AgZnGaS₃ in C222₁; r²SCAN; modulus of elasticity in shear 26 GPa; Young's modulus E 69 GPa
BaTi2O5 in Pnma; TASK; calculated energy gap 3.78 eV; vs measured: BaTi2O5 (C2): band gap = 3.4 eV (single crystal, optical absorption edge)